First-principles data

cubic CeN (cerium mononitride) (Fm-3m, #225) / r2SCAN / volume: 16.4 Å³/atom [experimental value: volume = 15.73 Å³/atom (diffraction)]
Cs2CrO3 (C2/m) / r2SCAN+U / volume: 22.1 Å³/atom
triclinic P2TeSBr4 (P1, #1) / r2SCAN+D4 / volume: 34.1 Å³/atom
orthorhombic CaNi (Cmcm, #63) / r2SCAN / volume: 21.9 Å³/atom